Calculated properties

Compound & Space group & experiment & Functional & Remark & Result \\
\hline
Rh6Al5Si2 & R-3m & - & r²SCAN & - & magnetic moment 0.00 Bohr magnetons per atom \\
epsilon-FeO(OH) & Pmn21 & FeO(OH) (orthorhombic): density 4.26 g/cm³ (298 K) & r2SCAN+U & - & mass per unit volume 4.44 g cm⁻³; E$_{hull}$ (compound itself excluded from the hull) 9 meV/atom \\
Ti$_{2}$GeO$_{6}$ & C2 & - & HSE & - & average volume per atom 14.9 Å³ per atom \\
Zr2As4O13F2 & C2 & - & r2SCAN+rVV10 & - & enthalpy of formation -2.15 eV atom⁻¹ \\
NaRhGeO$_{4}$ & P4$_{1}$22 & - & r²SCAN & - & average volume per atom 11.3 Å³ per atom \\
LiLaO (lithium lanthanum oxide) & P4/nmm & - & vdW-DF3-opt2 & - & enthalpy of formation -2.02 eV atom⁻¹ \\
Y5U2O12 & P1 & - & r2SCAN+U & - & enthalpy of formation -3.89 eV atom⁻¹ \\
Co-Be compound CoBe$_{3}$ & I4/mmm & - & r²SCAN & - & mass per unit volume 4.29 g cm⁻³; E$_{hull}$ (compound itself excluded from the hull) 37 meV/atom; atomisation energy per atom 4.22 eV atom⁻¹; density of states at the Fermi level 0.25 per eV per atom \\
Zr-Ni-Al compound ZrNiAl & P-62m & - & r²SCAN & - & mass per unit volume 6.18 g cm⁻³; E$_{hull}$ (compound itself excluded from the hull) -60 meV/atom; atomisation energy per atom 5.32 eV atom⁻¹; density of states at the Fermi level 0.34 per eV per atom \\
Mn3Fe2B2 & Amm2 & - & r²SCAN & - & average volume per atom 10.2 Å³ per atom \\
Mg$_{2}$AsN$_{3}$ & Cmc2$_{1}$ & - & r²SCAN & - & enthalpy of formation -0.66 eV atom⁻¹ \\
La-Y-Pd-In compound La$_{8}$Y$_{4}$Pd$_{2}$In$_{3}$ & I4/mmm & - & r²SCAN & - & magnetic moment 0.25 Bohr magnetons per atom \\
Ra$_{2}$ScNbO$_{6}$ (radium scandium niobium oxide) & Pma2 & - & HSE & - & computed minimum vertical gap between the valence and conduction bands 3.63 eV \\
WMo$_{3}$Si$_{8}$ (tungsten molybdenum silicide) & C222 & - & r²SCAN & - & computed energy band gap 0.00 eV \\
KInTe2 & I4/mcm & - & HSE & - & computed minimum vertical gap between the valence and conduction bands 2.01 eV \\
Rb$_{2}$SnCl$_{6}$ (rubidium tin chloride) & Fm-3m & optical gap 4.42 eV (powder, diffuse reflectance) & r2SCAN+rVV10 & - & computed minimum vertical gap between the valence and conduction bands 2.92 eV \\
EuMnCl$_{4}$ (europium manganese chloride) & Cmcm & - & GGA-PBE & - & magnetic moment 0.33 Bohr magnetons per atom \\
Li-Mg-Pb compound Li$_{6}$MgPb$_{2}$ & P3m1 & - & r²SCAN & - & average volume per atom 19.1 Å³ per atom \\
V$_{3}$As$_{2}$O$_{9}$ & P4bm & - & r2SCAN+U+rVV10 & the magnetic order is undecided & maximum local magnetic moment 0.72 Bohr magnetons; spontaneous magnetization 0.07 T; magnetic energy difference ΔE = E$_{other}$ − E$_{FM}$ (lowest-energy other order) -2 meV per magnetic atom \\
ZrSeS & P-3m1 & - & r2SCAN+rVV10 & - & mass per unit volume 4.63 g cm⁻³; E$_{hull}$ (compound itself excluded from the hull) 6 meV/atom \\
SBr2 & Aea2 & - & r2SCAN+rVV10 & - & magnetic moment 0.00 Bohr magnetons per atom \\
ScOsC$_{2}$ (scandium osmium carbide) & Cmcm & - & r²SCAN & - & average volume per atom 11.9 Å³ per atom \\
Ba$_{4}$Fe$_{2}$S$_{4}$I$_{5}$ & I4/m & - & HSE & - & computed minimum vertical gap between the valence and conduction bands 2.47 eV \\
Ca-Gd compound CaGd$_{2}$ & Fd-3m & - & GGA-PBE & - & enthalpy of formation 0.15 eV atom⁻¹ \\